DFT results

With rev-vdW-DF2, we obtain for monoclinic HfInC2 (space group P2/m) a density of states within about 0.4 eV of the Fermi level of 0.441 states/eV per atom.
With PBE0@PBE, we obtain for a two-dimensional crystal of rhombohedral GeI2 (space group R-3m) (1 layer thick) an ionization potential of 6.64 eV.
Measurements on MoTe2 (phase not stated) find an optical gap of 1.1 eV (monolayer, direct gap). Calculations on a sheet of 3R-MoTe2 (space group R3m) (4 layers) with rVV10 yield a computed band gap of 0.74 eV.
Calculations on monoclinic HfVO4(001) surface (space group P2_1) (t_film = 5.0 Å) with PBEsol yield a surface energy of 2.39 J/m².
Calculations on tetragonal Ta2N2SeS (space group P4mm) with r2SCAN yield a shear modulus (Hill average) of 64.80 GPa, a Young's modulus (Hill average) of 175.9 GPa, an energy of mixing from TaNS and TaNSe in the P4/nmm structure of 9.029 meV/atom, a Poisson's ratio (Hill average) of 0.358, a longitudinal speed of sound in a polycrystal of 5.311 km/s and a transverse speed of sound in a polycrystal of 2.500 km/s.
Calculations on C substituting for N (site 4 of 4) in MgZnSi2N4 (space group Pc) (1 in 16) with r2SCAN yield a net spin moment of the cell of 1 μB and a largest spin moment on one atom of 0.367 μB.
With PBEsol, we obtain for S substituting for Se (3-fold site) in Ir3Te4Se4 (space group P-1) (1 in 12) a density of states within about 0.4 eV of the Fermi level of 0.347 states/eV per atom.
With PBE, we obtain for beta-GaAlO3(100) surface (t_film = 17.3 Å) an ionization potential of 6.73 eV.
Calculations on the (100) surface of CrSnO4 (space group Cmmm) (6.5 Å film) with PBEsol+U yield a net magnetic moment of 0.33 μB per atom.
With LDA, we obtain for a neutral Cr interstitial in Cr2S3 (space group R-3) (30-atom cell) (remark: doubtful: the moment doesn't fit the electron count, so bands are partly filled on this k-mesh) a net spin moment of the cell of 5.465 μB and a largest spin moment on one atom of 2.035 μB.
With PBEsol, we obtain for the (100) surface of WIrO4 (space group P-421m) (9.2 Å film) an ionization potential of 5.35 eV.
With PBE, we obtain for orthorhombic Na4Cu2Ti2S7Cl (space group Pmm2) (middle one of the dopant pairs) a density of states within about 0.4 eV of the Fermi level of 0.449 states/eV per atom.
In the lab, BN (F-43m) shows a formation enthalpy of -266.9 kJ/mol, or -1.383 eV/atom (powder, 298.15 K, fluorine bomb calorimetry). With MS2, we obtain for cubic BN (space group F-43m) (remark: doubtful: it includes the strain energy of another functional's geometry) a formation energy of -1.32 eV per atom.
With PBEsol, we obtain for monoclinic Ti2BC (space group P2_1/m) a formation energy of -0.82 eV per atom.
With r2SCAN, we obtain for PtNi3Ge2Si2 (space group Amm2) a density of states within about 0.4 eV of the Fermi level of 0.268 states/eV per atom.
Calculations on monoclinic TiIrBr6 (space group C2) with PBE+D3(BJ) yield a largest spin moment on one atom of 0.858 μB.